Formula; Symmetry; System; Theory; Remark; Result; observed
TiSSe; R3m; sheet, 3 layers; PW91; doubtful: the smearing may have much effect on the result; conduction band minimum below the vacuum level 5.90 eV; -
orthorhombic AlB3N4; Amm2, no. 38; Vac_N (q = 0) defect (next to 4 B), 48-atom cell; RPBE; -; "total spin magnetic moment of the cell 0.999 Bohr magnetons; maximum local spin moment 0.231 Bohr magnetons"; -
InGaP2; Pmn21; (100) surface, 8.0 Å film; HSE06@PBE; -; conduction band minimum below the vacuum level 3.76 eV; -
rock-salt PbSe; Fm-3m; -; PET-OMAD-S (machine-learned potential); -; cell volume per atom 28.4 Å3/atom; volume = 28.67 Å³/atom (298 K, diffraction)
triclinic ordered Hf0.25Zr0.75O2; P1, no. 1; -; PBEsol; -; "crystal density 7.202 g/cm3; average nearest-neighbor distance ⟨dNN⟩ 2.064 Å; lattice constant a 5.040 Å; lattice constant b 5.061 Å; c-axis lattice parameter 5.244 Å; Hf–neighbour distance averaged over the 7 closest atoms 2.135 Å"; -
monoclinic ordered Ge1.5Si1.5N4; Pm, no. 6; Vac_N (q = 0) defect (site 5 of 8), 28-atom cell; PBEsol; -; "average outward displacement of the defect's nearest neighbors -0.033 Å; maximum change in position of a host atom 0.066 Å"; -
monoclinic MgZnGe2O6; Cm, no. 8; -; SevenNet-0 (machine-learned potential); -; bulk modulus B 104 GPa; -
MgCuO2; Pmn21; (100) surface, 8.3 Å film; PBEsol; -; "DOS within ~0.2 eV of EF 0.552 states/eV per atom; spin polarization near the Fermi level -34.31 %; maximum local spin moment 0.365 Bohr magnetons"; -
monoclinic SnGeSSe3; Cm, no. 8; 2D form, 2 layers; PBE+D3(BJ); doubtful; ionization potential 5.96 eV; -
alpha-molybdenum(VI) oxide; -; 2D form, 1 layer; r2SCAN+rVV10; -; ionization potential 8.85 eV; MoO3 (Pnma): ionisation energy = 9.5 eV
BaNCSCl; P21/m; (010) surface, 9.3 Å film; PET-OMAD-S (machine-learned potential); -; surface formation energy 0.26 J m-2; -
orthorhombic Ta2W2CN3; Fmm2, no. 42; -; PET-MAD-S 1.6 (machine-learned potential); -; "isotropic aggregate VS 3.423 km/s; Debye temperature ΘD from the average sound velocity 514.7 K"; -
TiTaC2; P4/mmm; -; r²SCAN; -; DOS within ~0.4 eV of EF 0.282 states/eV per atom; -
Na3Sn; -; (100) surface slab, about 10 Å thick, with Cd for the outermost Na; PW91; doubtful; DOS within ~0.2 eV of EF 0.343 states/eV per atom; -
monoclinic Hf3S4Se2; C2/m, no. 12; -; PBE+D3(BJ); -; average interlayer spacing 5.899 Å; -
cubic CoNi; Fd-3m, no. 227; (001) face, 3.5 Å film; EAM (force field); -; surface formation energy 2.03 J m-2; -
ThCl4; I41/amd; neutral Cl vacancy, 30-atom cell; r²SCAN; -; "total spin magnetic moment of the cell 1 Bohr magnetons; maximum local spin moment 0.249 Bohr magnetons"; -
aluminum nitride; -; (10-10) face, 8.1 Å film; r²SCAN; -; "average nearest-neighbor distance ⟨dNN⟩ 1.817 Å; slab thickness between the outermost nuclei 6.171 Å; shortest interatomic distance 1.762 Å"; -
hexagonal TaPbS2; P6_3/mmc, no. 194; -; PBE; doubtful; DOS within ~0.4 eV of EF 0.329 states/eV per atom; -
tetragonal CoNiGeSi; P4mm, no. 99; -; LDA; -; enthalpy of formation -0.39 eV atom⁻¹; -
rhombohedral cobalt(II) titanate; R-3, no. 148; -; CHGNet 0.3.0 (machine-learned potential); -; cell volume per atom 10.6 Å3/atom; volume = 10.27 Å³/atom (diffraction)
trigonal ReW3S6Se2; P3m1, no. 156; -; PBE+D3(BJ); -; cell volume per atom 18.0 Å3/atom; -
Mg2CdZn3O6; P3m1; -; r2SCANh; -; "computed largest energy gap near the Fermi level 1.771 eV; computed electronic gap between occupied and empty levels 1.771 eV"; -
M'-type yttrium tantalate; -; -; PBEsol; -; cell volume per atom 12.1 Å3/atom; volume = 12.22 Å³/atom (diffraction)
orthorhombic Si7Sb; Amm2, no. 38; middle pair; PBEsol; -; E_int of the pair (< 0 for attraction) 0.200 eV; -
β-tungsten diphosphide; -; (010) face, 16.8 Å film; PBE; -; surface formation energy 1.41 J m-2; -
cubic NaAg3Li4S4; P-43m, no. 215; -; PBE; -; "hole effective mass (harmonic mean over directions) 0.477 mₑ; G_Hill 17.22 GPa; E_VRH 46.05 GPa; highest zone-center phonon frequency of the computed cell 319.5 cm^-1; energy relative to the composition-weighted average of NaLiS and AgLiS in their F-43m forms 2.042 meV atom⁻¹; Hill-averaged Poisson ratio 0.337"; -
zinc selenide; -; (110) face, 8.0 Å film; HSE06@PBE; -; conduction band minimum below the vacuum level 3.46 eV; electron affinity = 4.12 eV ((110) face, photoemission ionisation energy minus band gap)
rhombohedral chromium(III) chloride; -; -; rev-vdW-DF2; doubtful; hole effective mass (harmonic mean over directions) 2.845 mₑ; -
monoclinic Y2ScInN4; P2/m, no. 10; -; PBEsol; -; "lattice constant a 5.743 Å; lattice constant b 3.346 Å; c-axis lattice parameter 5.817 Å"; -
rhombohedral Pb8Se3STe4; R-3m, no. 166; -; PW91; -; effective mass of electrons 0.13 mₑ; -
tetragonal In4GaAs2Bi3; I-4m2, no. 119; (100) face, 9.2 Å film; PBE; -; work function 4.10 eV; -